{"compound": "SrY2S4", "space_group": "Cmcm", "method": "HSE06", "calculated least direct gap [eV]": 2.62, "experiment": "SrY2S4 (orthorhombic, Pnma): band gap 3.1 eV"}
{"compound": "K2V3O8", "space_group": "P4bm", "method": "r2SCAN+rVV10", "calculated least direct gap [eV]": 1.17, "experiment": "optical gap 0.5 eV (in the basal plane, ab-plane reflectance with Kramers-Kronig analysis)"}
{"compound": "TiBAsO6", "space_group": "Ima2", "method": "HSE06", "calculated least direct gap [eV]": 5.41, "density [g/cm³]": 3.30, "energy above competing phases [meV/atom]": 46}
{"compound": "ZnPdPt2O6", "space_group": "Cmmm", "method": "HSE06", "calculated least direct gap [eV]": 2.18}
{"compound": "sodium vanadium trioxide (NaVO3)", "space_group": "P2_1/m", "system": "spin polarisation off", "method": "r2SCAN", "calculated least direct gap [eV]": 3.43, "experiment": "NaVO3 (C2/c): band gap 3.1 eV (powder, 295 K, diffuse reflectance)"}
{"compound": "Mn3Fe2Cl12", "space_group": "R-3", "method": "r2SCAN+rVV10", "calculated least direct gap [eV]": 0.79}
{"compound": "Li3Zn2B2O5(BO3)", "space_group": "Cm", "method": "r2SCAN", "calculated least direct gap [eV]": 4.31}
{"compound": "matlockite (lead chloride fluoride)", "space_group": "P4/nmm", "method": "HSE06", "calculated least direct gap [eV]": 4.57, "experiment": "optical gap 4.59 eV (single crystal, transmission edge)"}
{"compound": "Rb2KScF6", "space_group": "I4/m", "method": "HSE06", "calculated least direct gap [eV]": 8.89}
{"compound": "Lu2HgF8", "space_group": "Cmcm", "method": "HSE06", "calculated least direct gap [eV]": 5.99, "calculated band gap with spin-orbit coupling [eV]": 5.23, "density [g/cm³]": 6.35, "energy above competing phases [meV/atom]": 37}
{"compound": "YHfNbO6", "space_group": "Cc", "method": "PBE", "calculated least direct gap [eV]": 3.46}
{"compound": "LuAuO2", "space_group": "P6_3/mmc", "method": "HSE06", "calculated least direct gap [eV]": 3.58, "density [g/cm³]": 10.62, "energy above competing phases [meV/atom]": 30}